DFT results

- MgI2 (R-3m), -0.8% biaxial strain in the (0001) plane: vdW-DF min. optical phonon freq. at Γ (imag. as negative) 62.80 cm^-1
- EuAg3 (Fm-3m): PET-OMat-S (machine-learned potential) VRH shear modulus G 1.03 GPa, VRH Young's modulus 3.06 GPa, C11 54.24 GPa, C12 48.63 GPa, C44 0.44 GPa, Poisson's ratio (Hill) 0.490
- BiRh2CrO6 (R3): DFT (r2SCAN) largest local spin magnetic moment μ_spin 2.870 μB
- Ba2O6TiZr (No. 123), -2% isotropic strain within the (110) plane: DFT (r2SCAN) lattice parameter along the a axis 5.765 Å, c 4.044 Å, ρ_calc 6.301 g/cm3, mean NN distance 2.159 Å, minimum first-shell coordination distance d_min of Ti 1.936 Å, maximum first-shell bond length around titanium 2.022 Å
- SeTeW, atomically thin sheet, in-plane εxx = εyy = -0.5%: hybrid DFT (HSE06) calculated electronic band gap 1.92 eV
- pyrite-type magnesium ditelluride: HSE06@PBE calculated direct gap Eg,dir 1.710 eV
- wurtzite GaAs (P63mc): MACE-MPA-0 (machine-learned potential) VRH shear modulus G 31.75 GPa, VRH Young's modulus 82.06 GPa, C11 110.8 GPa, C12 50.30 GPa, C13 32.55 GPa, C33 140.6 GPa; vs experimental value: GaAs (F-43m): shear modulus 46.6 GPa, Young's modulus 123 GPa
- chalcopyrite silver aluminium diselenide, -1.5% isotropic strain within the (110) plane: WC calculated direct gap Eg,dir 1.004 eV; vs experimental value: unstrained AgAlSe2 (I-42d): band gap 2.55 eV
- Hf2WCrN2 (P4mm): DFT (PBE) V/N 12.6 A^3/atom
- smithsonite (zinc(II) carbonate), uniaxial strain ∥ [0001]: -3.6%, transverse dimensions constant: DFT (PBEsol) total (electronic + ionic) dielectric constant 9.6; vs experimental value: unstrained ZnCO3 (R-3c): static permittivity 9.58 (powder, coaxial line at 900 MHz)
- Zn5Ga (P-6m2), -1.5% uniaxial strain along [1-100]: WC (remark: doubtful) ΔE vs. the undeformed cell 1.176 meV/atom
- BaO6V3 (No. 160): PBE+U magnetic moment per atom 0.50 μB per atom
- hcp elemental magnesium, +1.5% isotropic strain within the (10-10) plane: DFT (r2SCAN) (remark: without LO-TO splitting) highest-frequency Γ mode without LO–TO splitting 257 cm^-1; vs experimental value: unstrained Mg (hcp, P63/mmc): highest zone-centre phonon 7.23 THz (290 K, Γ3+ mode, from force-constant fit to measured phonon data)
- In2PBr (Pmn21), +3% uniaxial strain along [100], other dimensions held: PBE+D3(BJ) mean NN distance 2.675 Å, minimum first-shell coordination distance d_min of Br 2.778 Å, maximum first-shell bond length around bromine 2.778 Å
- Al4PAsSb2 (Pm): PET-OMat-S (machine-learned potential) V/N 25.9 A^3/atom
- NiAs-type molybdenum mononitride (No. 194): PET-OMAD-S (machine-learned potential) V/N 9.8 A^3/atom; vs experimental value: MoN (P63mc): volume 10.01 Å³/atom (diffraction)
- yttrium monoaluminate (No. 148): DFT (LDA) bulk modulus B0 190 GPa; vs experimental value: YAlO3 (Pnma): bulk modulus 192 GPa
- Al2FeLa3O9 (No. 164), sheared by +1.8% between the [1-100] and [11-20] axes: DFT (PBE) (remark: doubtful) mean density of states in a window of roughly ±0.4 eV centred on EF 0.363 states/eV per atom, spin polarization near the Fermi level -31.62 %
- ordered PbS0.5Se0.5 (No. 123), +1.2% isotropic strain within the (001) plane: DFT (PBE) V/N 29.2 A^3/atom
- B1 gadolinium(III) nitride: LAK mean density of states in a window of roughly ±0.2 eV centred on EF 0.026 states/eV per atom, spin polarization near the Fermi level 100 %, largest local spin magnetic moment μ_spin 6.747 μB; vs experimental value: GdN (Fm-3m): ordered moment 7 μB (film, 79.4 nm, for Gd, SQUID saturation magnetisation)
- ordered Hg0.5Zn0.5Se (No. 156), uniaxial [0001] strain of +2%: Stillinger-Weber (force field) min. optical phonon freq. at Γ (imag. as negative) 59.22 cm^-1
- CdI2-type magnesium dibromide: PBE+D3(BJ) V/N 26.3 A^3/atom
- ordered CdS0.75Se0.25 (No. 12), under biaxial strain of -1.5% in the (001) plane, other dimensions fixed: DFT (PBE) mean density of states in a window of roughly ±0.2 eV centred on EF 0.060 states/eV per atom, ΔE vs. the undeformed cell 5.807 meV/atom, ⟨σ∥⟩ (tension positive) -2.608 GPa
- AsPSnZn (No. 24), -3% isotropic strain within the (001) plane: DFT (PBE) ΔE vs. the undeformed cell 13.88 meV/atom, ⟨σ∥⟩ (tension positive) -3.064 GPa